Simulation summary

HISS gives CaCrIrGe2 in I-4m2, #119 a magnetic moment per atom of 0.62 μ_B/atom.
HSE06+D3(BJ) predicts that Pt5S3Se6Te in P3m1, #156 ((0001) plane strained biaxially by +0.75%) has a calculated electronic band gap of 0.00 eV.
PBEsol predicts that Y4STe5 in C2/m, #12 (lattice parameters set to Sc4STe5 values) has a density of states N(E) averaged over approximately EF ± 0.2 eV of 0.338 states/eV per atom.
HSE06 gives ScV2B6 in P6/mmm, #191 an enthalpy of formation of -0.87 eV atom⁻¹.
rMS-RPBEl gives RbNa2MnO4 in I-4 (remark: doubtful) a harmonic mean of the directional hole effective masses of 4.635 m_e.
PBEsol+SOC predicts that PbMn2Cl6 in P-31m, #162 has a calculated electronic band gap of 1.65 eV.
optB88-vdW gives MgCu2F12 in P-4m2, #115 (P = 0.5 GPa) a calculated electronic band gap of 0.21 eV.
PET-MAD-S 1.6+D3(BJ) (machine-learned potential) gives BaYSe2F in P4/mmm, #123 a frequency of the lowest Γ-point optical mode (negative values denote imaginary frequencies) of 46.11 cm⁻¹.
r2SCAN predicts that H4FeO2Br2 in C2/m (spins parallel) has a calculated electronic band gap of 0.00 eV.
HSE06 gives Zn2AuGaSe4 in I-42m, #121 a calculated Eg^dir of 1.327 eV.
PBEsol predicts that Ni2AgCuSn4 in P-3m1, #164 has a frequency of the lowest Γ-point optical mode (negative values denote imaginary frequencies) of 66.16 cm⁻¹.
PBEsol predicts that Ba3SnBr2 in Immm, #71 has a density of states N(E) averaged over approximately EF ± 0.2 eV of 0.332 states/eV per atom.
PBEsol gives Co3Ni in P-6m2, #187 ((0001) plane strained biaxially by +1%) a density of states N(E) averaged over approximately EF ± 0.2 eV of 0.974 states/eV per atom, an avg. Fermi velocity vF of 3.016 10⁵ m/s, a spin polarization near the Fermi level of -67.36 % and a maximum local spin moment of 1.695 μ_B.
Experiment gives unstrained TeO2 (Pbca) an optical gap of 3.7 eV (optical absorption). DD-r2SCANH gives β-tellurium(IV) oxide in Pbca, #61 (uniaxial [001] strain of +1.6%, laterally clamped) a calculated electronic band gap of 4.18 eV.
PBEsol predicts that Mn2CoSn3 in Cmmm, #65 has an enthalpy of formation of -0.07 eV atom⁻¹.
TM predicts that Mn2Rh3Sb in P-3m1, #164 has a calculated electronic band gap of 0.00 eV.
PBEsol predicts that HfIrSn in F-43m has a calculated electronic band gap of 0.00 eV.
When ZnTe (F-43m) is measured, the Poisson's ratio is 0.31, the longitudinal speed of sound is 3.8 km/s (298 K) and the Debye temperature is 223 K. r2SCAN predicts that NaCl-type zinc telluride has an elastic tensor component C44 of 24.43 GPa, a Hill-averaged Poisson ratio of 0.309, a polycrystalline P-wave velocity of 3.780 km/s, a speed of sound (shear waves, polycrystal) of 1.988 km/s and an elastic-constant Debye temperature TD of 231.3 K.
r2SCAN predicts that Pt2Sn3 in P2_1/m, #11 (ε_biax = +3% in the (010) plane, all other strains zero) has a density of states N(E) averaged over approximately EF ± 0.2 eV of 0.399 states/eV per atom, an energy relative to the unstrained structure of 24.00 meV per atom and an avg. in-plane stress (+ = tension) of 5.085 GPa.
HISS predicts that CuOF in C2/m, #12 (lattice parameters set to AgOF values) has a magnetic moment per atom of 0.33 μ_B/atom.
HSE06 gives Sn8TeO7 in Cm a calculated Eg^dir of 1.857 eV.
When ZnWO4 (P2/c) is measured, the formation enthalpy is -293 kcal/mol (298 K). WC predicts that ZnWO4 (zinc tungsten oxide) in C2, #5 (remark: doubtful: it includes the strain energy of another functional's geometry) has an enthalpy of formation of -1.90 eV atom⁻¹.
LDA gives TaCo4Al5 in P4/mmm, #123 (ε_biax = +1% in the (001) plane, all other strains zero) a density of states N(E) averaged over approximately EF ± 0.2 eV of 0.533 states/eV per atom.
r2SCAN+rVV10 gives NaBa4Ta3O12 in Im-3m, #229 (strained +3% in shear between [110] and [001]) an energy relative to the unstrained structure of 3.415 meV per atom and a shear stress τ of 2.597 GPa.